First-principles data

Q: What does DFT (LDA) give for rocksalt lead sulphide?
A: The volume is 25.1 Å³/atom.
Experiment gives it a volume of 26.15 Å³/atom (diffraction).